| compound | symmetry | case | experiment | functional | remark | result |
|---|---|---|---|---|---|---|
| indium(III) selenide | R-3m, rhombohedral | at 2 gigapascals | - | DFT-r2SCAN | doubtful | electronic density of states near the Fermi level (within about 0.2 eV) 0.842 states/eV per atom |
| Ni2AgIO6 | R3, rhombohedral | - | - | DFT-PBEsol | not the ground state | Voigt-Reuss-Hill Poisson ratio ν_VRH 0.390; polycrystalline longitudinal sound velocity 5.286 km s⁻¹; transverse acoustic velocity v_T in polycrystalline form 2.243 km s⁻¹; Debye temperature from elastic constants 335.9 K |
| Mg2BaGe2 | I4/mmm, tetragonal | - | a = 4.67, c = 11.33 Å (diffraction) | DFT-PBEsol | - | lattice parameter along the a axis 4.623 Å; c-axis lattice parameter 11.32 Å; volumetric mass density 4.548 g/cm³; mean distance to the closest neighbouring atom 2.851 Å |
| TiHf2Zr3Ge2P | Amm2, orthorhombic | Amm2 ordered phase, 33% dissimilar pairs | - | MACE-MPA-0 (machine-learned potential) | - | average volume per atom 18 Å^3/atom |
| BaClI | C2/m, monoclinic | - | - | vdW-DF2 | - | directional harmonic mean hole mass ⟨1/m_h*⟩⁻¹ 1.924 m₀ |
| Al6Ag5 | Immm, orthorhombic | at 1.5 gigapascals | - | DFT-PBEsol | - | lattice parameter along the a axis 4.227 Å; cell parameter along the b axis 6.870 Å; c-axis lattice parameter 12.52 Å; volumetric mass density 6.404 g/cm³; mean distance to the closest neighbouring atom 2.672 Å; distance from aluminum to the closest atom in its first coordination shell 2.640 Å |
| Al4IrNiCo2 | Pmm2, orthorhombic | - | - | MACE-MPA-0 (machine-learned potential) | - | formation energy from the elements -0.7 eV per atom |
| GaScYN3 | Imm2, orthorhombic | at 2.5 gigapascals | - | DFT (LDA) | - | m_e* 0.34 m₀ |
| fcc iron | Fm-3m, cubic | -1% uniaxial strain parallel to [110] | - | PBEsol+DMFT | - | maximum long-time d-shell magnetic moment in the paramagnetic phase 1.804 μB; largest instantaneous d-shell magnetic moment 2.410 μB; quasiparticle mass enhancement 4.530 |
| Lu2CN2O2 | P-3m1, trigonal | - | - | SevenNet-l3i5 (machine-learned potential) | - | C44 20.76 GPa; Voigt-Reuss-Hill Poisson ratio ν_VRH 0.377 |
| SnMg2SiN4 | I-4, tetragonal | -3% (001) biaxial strain | - | DFT-PBEsol | without LO-TO splitting | highest phonon wavenumber at q = 0 (without LO–TO splitting) 784 1/cm |
| H3PS4 | Cm, monoclinic | - | - | HSE06+D3 | - | theoretical band gap 4.0 eV |